Calculated properties

vdW-DF3-opt1 gives WCuRu3 (space group Cm) a volume of 14 A^3/atom.
Experimentally, unstrained MoIr (Pmma) has a volume of 14.64 Å³/atom (diffraction). DFT (r2SCAN) gives MoIr (space group Pnma) (-2% uniaxial strain along [001]) a volume of 15 A^3/atom.
DFT (r2SCAN) gives Co4Ag3 (space group R-3m) a volume of 14 A^3/atom.
DFT-PBEsol gives Cd$_{3}$HgTe$_{4}$ (space group Pm$\bar{3}$m, #221) a volume of 27 A^3/atom.
When ZnS (P63mc) is measured, the volume is 19.81 Å³/atom (diffraction). DFT-PBEsol gives rock-salt zinc sulfide a volume of 16 A^3/atom.
PET-OMat-S (machine-learned potential) predicts that TiWCo2Si4 (space group P2/m) has a volume of 13 A^3/atom.
N12 predicts that PbCd$_{3}$S$_{3}$Se (space group R3m, #160) has a volume of 28 A^3/atom.
hybrid DFT (HSE06) predicts that BaSrCuAsO (space group Pm) (Pm order with 64% unlike pairs) has a volume of 23 A^3/atom.